Calculated properties

AgCNS in P6$_{3}$mc; PET-MAD-S 1.6 (machine-learned potential) (remark: without LO-TO splitting); top zone-centre optical mode 2070 1/cm [observed: AgCNS (C2/c): highest zone-centre phonon 2150 cm⁻¹ (powder, Raman)]
ordered In0.25Ga0.25Al0.5N in I-4, -1.2% strain applied along the [100] axis; DFT-LDA (remark: without LO-TO splitting); top zone-centre optical mode 724 1/cm
WSeTe, ultrathin sheet; DFT (PBE) (remark: without LO-TO splitting); top zone-centre optical mode 270 1/cm
lanthanum aluminate (LaAlO$_{3}$) in I4/mcm, [001] axis strained uniaxially by +3%; PET-MAD-S 1.6 (machine-learned potential) (remark: without LO-TO splitting); top zone-centre optical mode 756 1/cm